Computed values

Measurements on NbMnSi (P-62m) find a volume of 14.07 Å³/atom (diffraction). When NbMnSi (space group P-62m) is calculated with DFT (PBEsol), the volume is 13.4 Å³/atom.
When K2CuBiBr6 (space group Fm-3m) (at 2 GPa) is calculated with DFT (PBE), the volume is 31.6 Å³/atom.
When SrZrNi4Si4 (space group P4mm) is calculated with DFT (PBE), the volume is 15.2 Å³/atom.
We ran DFT (PBE) on LuCr2Fe2Ge2 (space group Pnnm) and found that its volume is 14.3 Å³/atom.
When HfPbO4 (space group Cmmm) is calculated with DFT (PBE), the volume is 13.7 Å³/atom.
We ran MACE-MPA-0 (machine-learned potential) on WC-type chromium monocarbide (-1% isotropic strain within the (0001) plane) and found that its volume is 8.1 Å³/atom.
We ran DFT-LDA on ordered InAs0.75P0.25 (space group P-43m) and found that its volume is 26.7 Å³/atom.
When Fe2PtNi (space group Pmmm) is calculated with DFT (PBEsol), the volume is 12.1 Å³/atom.
When Heusler VMn2Al (space group Fm-3m) is calculated with DFT-LDA, the volume is 11.4 Å³/atom.
We ran PET-OMat-S (machine-learned potential) on Cu3In4 (space group I4/mmm) (+3% biaxial strain in the (100) plane) and found that its volume is 20.6 Å³/atom.
When Cs3IBr2 (space group P-6m2) is calculated with PET-MAD-S 1.6 (machine-learned potential), the volume is 51.5 Å³/atom.
We ran DFT (PBEsol) on ordered Hg0.5Zn0.5Te (space group P3m1) and found that its volume is 31.2 Å³/atom.